First-principles data

crystal  space group  theory  result  measured
NaBiCr$_{2}$O$_{8}$  I-4m2, #119  r2SCAN  theoretical minimum direct energy gap 2.67 eV  -
LiAgTe  Pnma, #62  r2SCAN  theoretical minimum direct energy gap 1.06 eV  -
RbZnSb  P6$_{3}$/mmc, #194  HSE06  theoretical minimum direct energy gap 1.27 eV  -
CsScTi$_{2}$O$_{6}$  Imm2, #44  HSE06  theoretical minimum direct energy gap 4.51 eV  -
TlPb$_{2}$Br$_{5}$  I4/mcm, #140  HSE06+D3  theoretical minimum direct energy gap 3.83 eV; ρ 6.83 g cm⁻³; signed distance to the hull of all other phases (positive above) -14 meV/atom  -
SbAsI$_{3}$Br$_{3}$  R3, #146  HSE06  theoretical minimum direct energy gap 3.01 eV  -
LiWSbO$_{6}$  Pbcn, #60  HSE06  theoretical minimum direct energy gap 3.28 eV  -
Zn$_{4}$TeCl$_{6}$  P6$_{3}$mc, #186  HSE06  theoretical minimum direct energy gap 4.61 eV; theoretical band gap with SOC 4.43 eV  -
HgZnF$_{3}$  P-31m, #162  HSE06  theoretical minimum direct energy gap 3.80 eV  -
CuInSn2P4  I-4  HSE06  theoretical minimum direct energy gap 0.97 eV  -
Rb$_{3}$BaSbTe  P-6m2, #187  r²SCAN+rVV10  theoretical minimum direct energy gap 1.38 eV  -
Cs2AgBiBr6  I4/m  HSE06  theoretical minimum direct energy gap 3.24 eV  Cs2AgBiBr6 (Fm-3m): smallest direct gap = 2.5 eV (film, optical absorption)
Na2SbAsTe4  P1  r2SCAN  theoretical minimum direct energy gap 0.88 eV  -
Rb$_{3}$V$_{3}$O$_{6}$(BO$_{3}$)$_{2}$  P31m, #157  r2SCAN  theoretical minimum direct energy gap 2.01 eV  -
InS  C2/m, #12  rev-vdW-DF2  theoretical minimum direct energy gap 1.42 eV  InS (orthorhombic, Pnnm): smallest direct gap = 2.58 eV (single crystal, 10 K, optical absorption)
KBrO$_{3}$  R3m, #160  HSE06  theoretical minimum direct energy gap 5.19 eV  -